rSCAN gives Ba2N (R-3m) (remark: doubtful: it includes the strain energy of another functional's geometry) an enthalpy of formation of -0.61 eV/atom.
SCAN predicts that Ta₂VRu₃Si₃ (Amm2, orthorhombic) has an average DOS within approximately ±0.2 eV of the Fermi level of 0.533 states/eV per atom, a near-EF spin polarization of 21.24 % and a highest spin moment of any atom of 1.555 Bohr magnetons.
DFT-PBE predicts that NaLaPb₂O₆ (I-42m, tetragonal) (lattice fixed to that of NaLaSn₂O₆) has a mean nearest-neighbor separation of 2.167 Å and a mean bond length between the Pb site and its 6 nearest neighbours of 2.102 Å.
PET-OMat-S (machine-learned potential) gives rocksalt SnAs a bulk modulus B0 of 65 GPa.
LDA+U predicts that Pb3HfTi2O9 (P4mm) has a computed min. direct gap of 2.056 eV.
PW91 predicts that MnGa2S4 (I-4) has a highest spin moment of any atom of 4.498 Bohr magnetons.
BLYP predicts that ZnCuIn₄O₈ (F-43m, cubic) has a V/N of 14.0 Å³ per atom.
DFT (r2SCAN) predicts that MnPtSb (F-43m, cubic) has a V/N of 20.0 Å³ per atom. In the lab, it shows a volume of 19.86 Å³/atom (diffraction).